formula, space group, case, functional, remark, result, experimental value
Y16Cu2P8S7, "P-3m1, No. 164", -, DFT (r2SCAN), -, net magnetization 0.00 μ_B/atom, -
SrGa2S4, Fddd, -, hybrid DFT (HSE06), -, calculated bandgap energy 3.99 eV, "band gap 3.93 eV (orthorhombic layered, powder, UV-vis-NIR diffuse reflectance)"
Sc31N32, Pm-3m, -, DFT (r2SCAN), -, shear modulus 150 GPa; elastic modulus (E) 363 GPa, -
LaScPd2Bi2, R3m, "temperature: 300, bands: hse06", "derived from Boltzmann transport at a constant relaxation time (r2SCAN's bands fitted to HSE06's, with spin-orbit coupling), and from Boltzmann transport with scattering in proportion to the density of states (r2SCAN's bands fitted to HSE06's, with spin-orbit coupling)", -, "S (undoped, T = 300 K, consensus of the CRTA and DOS scattering models) 83 μV K⁻¹", -
BaSrO2, Fd-3m, gap: G0W0, "derived from HSE06, and from the Bethe-Salpeter equation (on r2SCAN's bands, from G0W0's gap), with any spin-orbit correction", -, lowest bright exciton energy (incl. any SOC shift) 3.96 eV, -
Ba2Ni2Cu, "R-3m, No. 166", spin-orbit: if heavy, r2SCAN with the coupling to phonons, -, "linear specific heat coefficient γel (r2SCAN, incl. any SOC correction) 7.98 mJ/(mol K²)", -
(SOF3)(BF4), "R3m, No. 160", -, BSE on r2SCAN, -, linear dichroism in S K-edge XAS 1.79 Mb; Bethe-Salpeter exciton binding energy Eb of the first S 1s absorption peak 5.9 eV, -
Sr8Be2GeSi5B4O28, "P1, No. 1", treated as non-magnetic, DFT (r2SCAN), -, formation energy -3.05 eV/atom, -
chalcopyrite BeSnAs2, "I-42d, No. 122", (111) facet, DFT (r2SCAN), may be polar, specific surface energy 0.93 J m-2, -
Ca3Y2C10, "Immm, No. 71", -, DFT (r2SCAN), -, atomic volume 14.8 Å3/atom, -
NaBaCdGaS4, I-4, -, "r2SCAN, of the electrons alone, at long wavelengths", -, optical birefringence 0.092; RI 2.189, -
orthorhombic NiGe, "Pnma, No. 62", -, r2SCAN with the coupling to phonons, -, "linear specific heat coefficient γel (r2SCAN, incl. any SOC correction) 1.61 mJ/(mol K²)", -
CsSc2SbO6, "R-3, No. 148", -, DFT (r2SCAN), -, calculated density 3.96 g/cm^3; energy relative to competing phases 33 meV/atom; cohesive energy Ec 5.58 eV/atom, -
Sc3As2S, "Immm, No. 71", (130) facet, DFT (PBEsol), -, specific surface energy 0.72 J m-2, -
Mo3C2, "C2/m, No. 12", -, DFT (LDA), -, bulk elastic modulus 265 GPa, -
SiAsTe, "Pnna, No. 52", "temperature: 600, bands: hse06, carriers: electrons, doping: 19", phonons at Γ and the response to a field (r2SCAN+rVV10), -, low-frequency dielectric constant used as input to AMSET 10.7; effective PO phonon energy ħω_PO 15 meV, -
HfZrIr2Sb2, "P-4m2, No. 115", (001) facet, DFT (r2SCAN), may be polar, specific surface energy 2.01 J m-2, -
HfSnSe3, Pnma, "temperature: 600, bands: hse06, carriers: electrons, doping: 19", "strained cells' levels (r2SCAN, without spin-orbit coupling)", -, CBM deformation potential E_def 1.2 eV, -
NaCuO2, "Cmcm, No. 63", -, r2SCAN+U, -, shear modulus 33 GPa; elastic modulus (E) 85 GPa, -
Os2GeP2S, "Pm, No. 6", -, hybrid DFT (HSE06), -, formation energy -0.51 eV/atom, -
Ag2InAlSe4, "I-4, No. 82", carriers: electrons, "PBEsol, with the gap widened to HSE06's", -, high-frequency dielectric constant with the band gap corrected to the HSE06 value 6.7; static dielectric constant with the band gap corrected to the HSE06 value 9.7, -
Cu3O2(BO3), P21/c, -, r2SCAN+U, -, atomic volume 10.0 Å3/atom, -
ScNb4B6P2, "P-6m2, No. 187", -, DFT (r2SCAN), -, calculated density 6.13 g/cm^3; energy relative to competing phases 34 meV/atom; cohesive energy Ec 6.60 eV/atom; density of states at the Fermi level 0.24 per eV per atom, -
Mg2CoRhO6, "R3, No. 146", -, DFT (r2SCAN), -, bulk elastic modulus 207 GPa, -